DFT results

When LaYO3 in P-3m1 is calculated with DFT-PBE, the volume is 15.2 Å³/atom.
We ran DFT-PBEsol on ordered Sn0.5Ge2.5N4 in R-3m (under uniaxial strain of -1% in the [1-100] direction) and found that its calculated smallest direct gap is 0.990 eV.
When ordered Si0.5Ge0.5O2 in Cmmm (under biaxial strain of -2.25% in the (001) plane, other dimensions fixed) is calculated with GW (G0W0@PBE), the calculated band gap is 6.28 eV.
We ran DFT-PBE on CaNiAs in I41md and found that its formation energy is -0.82 eV/atom.
We ran r²SCAN+rVV10 on ReSeTe in P-6m2 (remark: doubtful: it includes the strain energy of another functional's geometry) and found that its formation energy is 0.06 eV/atom.
We ran PET-MAD-S 1.6 (machine-learned potential) on GaAlAsSb in R3m (+1% (10-10) biaxial strain) (remark: without LO-TO splitting) and found that its highest zone-center phonon frequency is 323 cm-1.
When VS2 in Pa-3 is calculated with DFT-PBE (remark: doubtful), the density of states within about 0.4 eV of the Fermi level is 0.923 states/eV per atom and the spin polarisation near the Fermi level is 52.62 %.
We ran DFT-PBEsol on Ag3CuIn2Sn2 in Pm and found that its density of states within about 0.2 eV of the Fermi level is 0.382 states/eV per atom.
We ran DFT (LDA) on LaScBi2O6 in R3 (remark: doubtful) and found that its hole mass (harmonic mean over directions) is 1.653 m_e.
We ran DFT (LDA) on Mn2GaAlIn2 in P4mm (remark: not the ground state; doubtful: the result may owe much to the strain of another method's geometry) and found that its net magnetic moment is 1.02 μB/atom.
We ran SCAN on CoPd2Si6 in Immm and found that its density of states within about 0.2 eV of the Fermi level is 0.168 states/eV per atom.
When MgHfSi2O7 in C2 (-1.2% (010) biaxial strain) is calculated with DFT-PBE (remark: doubtful), the hole mass (harmonic mean over directions) is 2.664 m_e.
We ran r²SCAN+rVV10 on VFeP2S6 in C2 (remark: doubtful) and found that its mean electron effective mass is 4.24 m_e.
When AgAuTe in Cmcm is calculated with DFT-PBEsol (remark: without LO-TO splitting), the highest zone-center phonon frequency is 191 cm-1.
We ran rev-vdW-DF2 on TaSi4C5 in P3m1 and found that its density of states within about 0.2 eV of the Fermi level is 0.278 states/eV per atom.
When ordered Zn0.625Mg0.375O in C2/m (under 1 GPa) is calculated with r²SCAN+rVV10, the calculated band gap is 1.97 eV.
When Os in P63/mmc (at 5 GPa) is calculated with DFT-PBEsol, the change in volume is -1.095 %.
We ran DFT-PBE on rutile HfO2 (under 12 GPa) and found that its calculated smallest direct gap is 4.066 eV. Experimentally, HfO2 (monoclinic, P21/c) at ambient pressure has a smallest direct gap of 5.61 eV (powder, 300 K, diffuse reflectance).
When Rb2AgInCl6 double perovskite in Fm-3m is calculated with DFT-PBEsol, the density is 3.689 g/cm³, the mean distance to the nearest neighbour is 2.754 Å, the lattice constant a is 10.30 Å and the mean distance from the Rb site to its 12 nearest neighbours is 3.641 Å.
When TaWS2Te2 in Cm is calculated with rev-vdW-DF2, the volume is 21.9 Å³/atom.
We ran vdW-DF-cx on hexagonal TaB2 and found that its volume is 9.1 Å³/atom. Experimentally, it has a volume of 8.98 Å³/atom (diffraction).
When ordered Ta0.5Nb0.5Sb in Imm2 is calculated with DFT-PBEsol, the formation energy is -0.11 eV/atom.
When ordered Sn0.5Ge0.5C7 in Amm2 is calculated with DFT-PBE, the mean electron effective mass is 0.52 m_e.
We ran DFT-PBE on a two-dimensional crystal of ordered W0.25Mo0.75O3 (strained +2% along both in-plane axes) and found that its energy relative to the unstrained cell is 4.063 meV/atom and its mean in-plane stress, positive in tension is 2.466 N/m.
When MnBi2S4 in R-3m is calculated with optB88-vdW, the hole mass (harmonic mean over directions) is 0.446 m_e and the largest spin moment on one atom is 4.405 μB.
We ran DFT (LDA) on PtInAl in F-43m and found that its lowest optical phonon at the zone centre (negative if imaginary) is 168.1 cm⁻¹.
We ran PBE+D3(BJ) on Cu2BiSbS4 in P21/m and found that its formation energy is -0.34 eV/atom.
When LaPt5 in P6/mmm (-1.5% (0001) biaxial strain) is calculated with DFT-PBE (remark: doubtful), the density of states within about 0.2 eV of the Fermi level is 0.615 states/eV per atom.
When Hf3Ti3C4 in P3m1 (at 12 GPa) is calculated with DFT-PBEsol, the density of states within about 0.2 eV of the Fermi level is 0.392 states/eV per atom.
We ran DFT-r2SCAN on CuAuO2 in R-3m (under 2 GPa) and found that its calculated band gap is 0.00 eV.
When La3Y3TaNbS14 in P1 is calculated with revTPSS (remark: doubtful: it includes the strain energy of another functional's geometry), the formation energy is -1.75 eV/atom.
When ordered Ge0.25Si0.75O2 in Cmmm is calculated with B3LYP, the calculated smallest direct gap is 6.250 eV.